First-principles data

formula	space group	method	result	experimental value
Ga6Ti5	Immm	r²SCAN	Drude plasma frequency 2.01 eV; root mean square (RMS) electron velocity on the Fermi surface 2.18 ×10⁵ m/s; bulk resistivity × electron mean free path 28.8 ×10⁻¹⁶ Ω m²; lowest plasma frequency ω_p 1.62 eV; maximum Drude plasma frequency 2.55 eV; product of bulk resistivity and mean free path (ρ_0λ) along the optimal axis 17.5 ×10⁻¹⁶ Ω m²	-
C22H28Br2N4O2PtS2	P-1	r²SCAN+rVV10	electron density-of-states effective mass 4.9 m_0; effective density of states in the conduction band at room temperature 2.7e+20 per cm³; energy offset of the second conduction band from the first 0.13 eV; hole effective mass 7.7 m_0; density-of-states mass m_d* for holes 11 m_0; 300 K effective density of valence-band states N_V 9e+20 per cm³	-
CuMn5Te8	F-43m	r²SCAN+rVV10	calculated band gap 0.00 eV	-
Sc3Li2KS6	C2/m	r²SCAN	effective mass of holes in a direction inclined at 23° to [101] 0.52 m_0; hole effective mass along the b axis 0.54 m_0; effective mass of holes in a direction inclined at 20° to [10−1] 4.4 m_0	-
BaErAgSe3	Cmcm	r²SCAN+rVV10	principal component of the electric field gradient at the silver site 2.21 ×10²¹ V/m²; quadrupole asymmetry parameter for silver 0.98; principal component of the electric field gradient at the barium site 0.22 ×10²¹ V/m²; quadrupole asymmetry parameter for barium 0.43; magnitude of the Ba quadrupole coupling constant 1.25 MHz; highest-frequency Ba NQR line 0.643 MHz	-
Ti3TeI4Br3	P3m1	HSE	calculated band gap 1.97 eV	-
AuBaF6	P-1	r²SCAN shifted to the HSE06 gap	calculated absorption edge offset above E_g 0.05 eV; direct absorption onset at α = 10 μm⁻¹ 2.65 eV; direct-transition absorption coefficient α(589 nm) 0.00 per μm; maximum theoretical PV efficiency for a 0.5-micrometer-thick absorber (direct absorption only) 5.0 %	-
Y4SrS5	C2/m	r²SCAN	density of states at the Fermi level 0.38 per eV per atom	-
Eu2(C2O4)(HPO3)2·4H2O	P-1	r²SCAN	V/N 10.8 Å3/atom	volume = 10.88 Å³/atom (296 K, diffraction)
InAuCuSc	F-43m	r²SCAN	density of states at the Fermi level with spin-orbit coupling 0.39 per eV per atom	-
AuIn4	Ccce	r²SCAN	nearest-neighbour Au–In distance 2.85 angstrom	-
OsRuTe4	P2/m	r²SCAN	electron density-of-states effective mass 1.5 m_0; effective density of states in the conduction band at room temperature 4.5e+19 per cm³; energy offset of the second conduction band from the first 0.15 eV; hole effective mass 0.47 m_0; density-of-states mass m_d* for holes 0.74 m_0; 300 K effective density of valence-band states N_V 1.6e+19 per cm³	-
KNaCdSnS4	I-4	r²SCAN+rVV10	calculated band gap 2.42 eV	-
InPt9Y2	P4/mmm	r²SCAN	unscreened Drude plasma frequency ħω_p 4.10 eV; smallest principal value of unscreened ħω_p 3.73 eV; lowest plasmon energy 12.71 eV; solar absorptance of an opaque sample 41 %; VLT (10 nm film) 13 %; energy width ΔE of the hyperbolic window 0.00 eV	-
VThO4F	C2/m	r²SCAN shifted to the HSE06 gap	n(0) 1.89; electronic dielectric constant 3.58; refractive index at 589 nm 1.94; long-wavelength birefringence 0.106; double refraction for 589 nm light 0.116; ν_d 28	-
V6ZrP4	P-6m2	r²SCAN	interband ε_2 averaged over 800–2500 nm 45	-